First-principles data

Calculations on the (11-20) surface of Pb2SSe (R-3m) (8.5 Å film) with HSE06 yield a calculated band gap of 1.78 eV. In experiments on bulk PbS0.5Se0.5 (alloy, Fm-3m), the band gap is 0.33 eV (300 K).